DFT results

PBE run on BiInO2Se in #107 finished: DOS within ~0.2 eV of EF = 0.172 states/eV per atom
SevenNet-l3i5+D3(BJ) (machine-learned potential) run on Cu3AsSe3 in #161 finished: atomic volume = 18.7 A^3/atom
PBEsol run on CoSi2 in I4/mmm finished: calculated density = 5.411 g/cm³, mean nearest-neighbour distance = 2.325 Å, a-axis lattice constant = 3.175 Å, cell length c = 7.010 Å, shortest interatomic distance involving Co = 2.348 Å [measured: CoSi2 (cubic, Fm-3m): density = 4.954 g/cm³]
r²SCAN run on PtFeCo in #107 finished: calculated band gap = 0.00 eV
PBEsol run on MoCo2 in #227 finished: net magnetization = 0.38 Bohr magnetons per atom
PW91 run on PbSe, two-dimensional structure finished: me* = 0.12 m0
r²SCAN run on Zr2CN in #166, +1.5% biaxial strain in the (0001) plane, other dimensions held finished: DOS within ~0.2 eV of EF = 0.243 states/eV per atom, ⟨vF⟩ = 8.465 10⁵ m/s
r²SCAN run on Sc3GaAl2N6 in #38, +1.2% biaxial strain in the (100) plane finished: a-axis lattice constant = 4.394 Å, b lattice parameter = 3.506 Å, cell length c = 18.77 Å, calculated density = 3.935 g/cm³, mean nearest-neighbour distance = 1.996 Å, smallest first-neighbour distance of scandium = 2.072 Å
PBEsol+D3 run on willemite-II Si3N4 in I-43d (remark: doubtful: it includes the strain energy of another functional's geometry) finished: total-energy difference E − E_P31c = 55.23 meV per atom
MACE-MPA-0 (machine-learned potential) run on CdZnGe2O6 in R3 finished: lowest optical-branch frequency at the BZ center (negative for an imaginary mode) = 85.44 cm^-1
GW (G0W0 from PBE) run on ordered W0.5Mo0.5S2 in #187, +3% biaxial strain in the (0001) plane, other dimensions held finished: calculated band gap = 0.95 eV [measured: unstrained W0.5Mo0.5S2 (alloy, P63/mmc): band gap = 1.4 eV (photoluminescence at ambient conditions)]
LAK run on Au3Cu3Sn5In in #156 finished: calculated band gap = 0.00 eV
PBE run on HfSnSi2O8 in #3, -1% biaxial strain in the (010) plane (remark: doubtful) finished: hole eff. mass (directional harmonic avg.) = 2.658 m0
LDA run on PtPdSe2S2 in #4, -1.5% uniaxial strain along [100] (remark: doubtful: it relaxed to a cell whose proportions differ from the given one's by over 8%) finished: calculated band gap = 0.00 eV
PBEsol run on YGaN2 in #166 finished: hole eff. mass (directional harmonic avg.) = 0.650 m0
LDA run on Ag2Y in Fd-3m finished: atomic volume = 19.8 A^3/atom
PBEsol run on ordered Ga0.5Al0.5N in #8, +2% biaxial strain in the (100) plane finished: calculated band gap = 2.65 eV
PBE run on CaCdCl4, sheet, +1.5% uniaxial strain in its plane, at right angles to a shortest lattice vector finished: E_vac − E_VBM = 8.04 eV
HSE06 run on PbSnSSe in P-6m2, at 1 GPa finished: calculated band gap = 0.41 eV
PBEsol run on Co3Au3Sn2 in Amm2, -2% uniaxial strain along [100] finished: atomic volume = 16.2 A^3/atom
rev-vdW-DF2 run on Ge4SSe2Te in #6 finished: a-axis lattice constant = 4.460 Å, b lattice parameter = 3.917 Å, cell length c = 11.05 Å, calculated density = 5.231 g/cm³, mean nearest-neighbour distance = 2.560 Å, angle β between the conventional lattice vectors a and c = 90.60 °
PBE+D3(BJ) run on Nb2Mo2Se5Te3 in #6, +1.6% uniaxial strain along [001] finished: DOS within ~0.4 eV of EF = 0.451 states/eV per atom, E_strain = 0.727 meV per atom, applied uniaxial stress (σ > 0 for tension) = 0.669 GPa
HSE06@PBE run on In2GaAlS6 in P-6m2 finished: calculated band gap = 1.27 eV
PBEsol run on ZrTiN2 in R-3m finished: DOS within ~0.2 eV of EF = 0.384 states/eV per atom, ⟨vF⟩ = 6.966 10⁵ m/s
PBE+D3(BJ) run on Al2Se2ClBr in #25, +2.4% biaxial strain in the (001) plane finished: lowest optical-branch frequency at the BZ center (negative for an imaginary mode) = 70.25 cm^-1, direction-averaged optical dielectric constant = 5.649, direction-averaged n(0) = 2.377
PBE+U run on Ag4Mn3NiO8 in #12 finished: maximum local spin moment = 3.940 μ_B
r2SCAN+rVV10 run on W3VS7Se in #156, +2% biaxial strain in the (0001) plane finished: net magnetization = 0.08 Bohr magnetons per atom
SevenNet-0 (machine-learned potential) run on ordered NiGe0.5Si0.5 in #11, -2% biaxial strain in the (001) plane finished: E_strain = 4.566 meV per atom, average in-plane normal stress (+ tensile, − compressive) = -2.844 GPa
r²SCAN run on 2H-WTe2 (remark: doubtful: it includes the strain energy of another functional's geometry) finished: formation energy from the elements = -0.07 eV per atom [measured: WTe2 (Pmn21): formation enthalpy = -38 kJ/mol (single crystal, 298.15 K, fluorine combustion calorimetry)]
optB88-vdW run on ordered SnS1.5Se0.5 in #156, +1% biaxial strain in the (0001) plane, other dimensions held finished: hole eff. mass (directional harmonic avg.) = 0.463 m0, E_strain = 2.090 meV per atom, average in-plane normal stress (+ tensile, − compressive) = 1.323 GPa
PET-OMat-S (machine-learned potential) run on MoSi3C4 in #156, +2.25% shear strain between [11-20] and [1-100] finished: E_strain = 2.146 meV per atom, stress in shear = 2.818 GPa
PBE0 run on ZrSi2O6 in #21, +4.5% biaxial strain in the (010) plane finished: calculated band gap = 7.05 eV